{"compound": "KTl3(SeO3)2", "space_group": "C2/m", "method": "HSE06", "calculated band-gap energy [eV]": 3.7}
{"compound": "Sn2HfLa2Pb6Te13", "space_group": "P-1, triclinic", "method": "HSE06", "calculated band-gap energy [eV]": 1.4}
{"compound": "Ba2SrAs2", "space_group": "P21/c", "method": "DD-r²SCANH with spin-orbit coupling", "calculated band-gap energy [eV]": 1.9}
{"compound": "Ag3PrSe3", "space_group": "P-31m, trigonal", "method": "HSE06", "remark": "4f levels left out", "calculated band-gap energy [eV]": 1.6}
{"compound": "GaInCaO4", "space_group": "Pnma, orthorhombic", "method": "r2SCAN", "calculated band-gap energy [eV]": 3.0}
{"compound": "W2As3S4", "space_group": "P312, trigonal", "method": "G0W0 with spin-orbit coupling", "calculated band-gap energy [eV]": 1.4}
{"compound": "zinc blende boron nitride", "method": "TASK", "calculated band-gap energy [eV]": 5.5, "observed": "band gap = 6.2 eV (zinc blende, soft x-ray emission spectroscopy)"}
{"compound": "TiHfCa2O6", "space_group": "R-3, rhombohedral", "method": "r2SCAN", "calculated band-gap energy [eV]": 4.0}
{"compound": "BiCu2SbS4", "space_group": "Pmn21", "method": "HSE06", "calculated band-gap energy [eV]": 1.5}
{"compound": "Sr16Bi2Zr3Ti11O48", "space_group": "P1", "method": "r²SCANh", "calculated band-gap energy [eV]": 2.4}
{"compound": "BiPb2Eu", "space_group": "P4/mmm, tetragonal", "method": "r²SCAN+rVV10", "calculated band-gap energy [eV]": 0.0}
{"compound": "Al9InMg5Te20", "space_group": "P1, triclinic", "method": "HSE06", "calculated band-gap energy [eV]": 2.4}
{"compound": "LiCu4Cd6Ga5S16", "space_group": "P2", "method": "HSE06", "calculated band-gap energy [eV]": 1.3}
{"compound": "IrCuTe2", "space_group": "R3m, rhombohedral", "method": "optB86b-vdW", "calculated band-gap energy [eV]": 0.0}
{"compound": "Zr2CsN3", "space_group": "I4/mmm, tetragonal", "method": "HSEsol", "calculated band-gap energy [eV]": 1.8}
{"compound": "VAg2Na4Cl8", "space_group": "I4/mmm, tetragonal", "method": "r²SCAN+rVV10", "calculated band-gap energy [eV]": 1.5}
{"compound": "Mg2Ca4Sb2S3", "space_group": "P-3m1, trigonal", "system": "start: r²SCAN", "method": "GW (G₀W₀@r²SCAN)", "calculated band-gap energy [eV]": 2.2}
{"compound": "Cs2PbTe2", "space_group": "P-1", "method": "HSE06", "calculated band-gap energy [eV]": 1.9}
{"compound": "Sn5Ge", "space_group": "P4_2/n, tetragonal", "method": "HSE06", "calculated band-gap energy [eV]": 0.1}
{"compound": "NbCsN2", "space_group": "I-42d, tetragonal", "method": "HSE06", "calculated band-gap energy [eV]": 2.7}
{"compound": "CaScAl3O7", "space_group": "P21/c", "method": "HSE06", "calculated band-gap energy [eV]": 5.5}
{"compound": "ScCsTe2", "space_group": "P6_3/mmc, hexagonal", "method": "HSE06", "calculated band-gap energy [eV]": 1.6}
{"compound": "Ba7H12F2", "space_group": "P-6, hexagonal", "method": "HSE06", "calculated band-gap energy [eV]": 4.4}
{"compound": "Al3GaGe4As4O24", "space_group": "Cmm2, orthorhombic", "method": "DD-r²SCANH with spin-orbit coupling", "calculated band-gap energy [eV]": 5.0}
{"compound": "wolframite-type magnesium tungsten oxide", "space_group": "P2/c, monoclinic", "method": "r²SCAN+U", "calculated band-gap energy [eV]": 4.0, "observed": "optical gap = 4.17 eV (at an unstated temperature, by ultraviolet–visible spectroscopy, on a sample made by solid-state reaction)"}
{"compound": "Rh5AgSn2", "space_group": "C2/m", "method": "r2SCAN", "calculated band-gap energy [eV]": 0.0}
{"compound": "Ag2GeS3", "space_group": "Cc, monoclinic", "method": "HSE06", "calculated band-gap energy [eV]": 1.6, "observed": "Ag2GeS3 (Cmc21): band gap = 2.04 eV (powder, UV-vis diffuse reflectance)"}
{"compound": "TiInSc7Mg2Te14Se2", "space_group": "R3m, rhombohedral", "method": "r²SCAN+rVV10", "calculated band-gap energy [eV]": 0.4}
{"compound": "zinc antimony nitride (Zn2SbN3)", "space_group": "Imm2, orthorhombic", "method": "QSGW", "calculated band-gap energy [eV]": 1.7, "observed": "Zn2SbN3 (alloy, P63mc): band gap = 1.55 eV (film, 4.25 K, near-band-edge photoluminescence)"}
{"compound": "corundum-type indium sesquioxide", "method": "evGW0", "calculated band-gap energy [eV]": 3.2, "observed": "optical gap = 3.7 eV (corundum (α))"}
{"compound": "RbAgF4", "space_group": "I4/mcm", "method": "HSE06", "calculated band-gap energy [eV]": 3.9}
{"compound": "aluminium sulphide (Al2S3)", "space_group": "C2/m, monoclinic", "method": "HSE06", "calculated band-gap energy [eV]": 2.6, "observed": "Al2S3 (wurtzite): band gap = 4.1 eV (298 K)"}